DFT results

With r2SCAN, we obtain for Rb4SeTe [R-3m] a mean electronic dielectric constant ε∞ of 3.162, a long-wavelength index of refraction (isotropic average) of 1.778 and a linear birefringence (e-ray index minus o-ray index) of 0.001.
With PBEsol, we obtain for anti-Ruddlesden–Popper Bi2Ca4O (strained +3% in shear between [100] and [001]) (remark: doubtful) a mean electronic dielectric constant ε∞ of 10.64 and a long-wavelength index of refraction (isotropic average) of 3.261.
Calculations on Al5In2Sb7 [I-4m2] with PBEsol (remark: doubtful) yield a mean electronic dielectric constant ε∞ of 13.29, an average κL at 300 K of 11.87 W/(m K), a lattice thermal conductivity perpendicular to the c axis at 300 K of 14.27 W/(m K), an average κL at 300 K (isotopically pure) of 11.96 W/(m K) and a long-wavelength index of refraction (isotropic average) of 3.645.
Calculations on BiS2Tl [R-3m] (at 1 GPa) with r2SCAN (remark: doubtful) yield a mean electronic dielectric constant ε∞ of 13.01, an average κL at 300 K of 1.314 W/(m K), a lattice thermal conductivity perpendicular to the c axis at 300 K of 1.438 W/(m K), a c-axis component of the lattice thermal conductivity tensor at 300 K of 1.065 W/(m K), an average κL at 300 K (isotopically pure) of 1.315 W/(m K) and a long-wavelength index of refraction (isotropic average) of 3.606. As measured, BiS2Tl (R-3m) at ambient pressure has a thermal conductivity of 0.875 W/(m K) (300 K).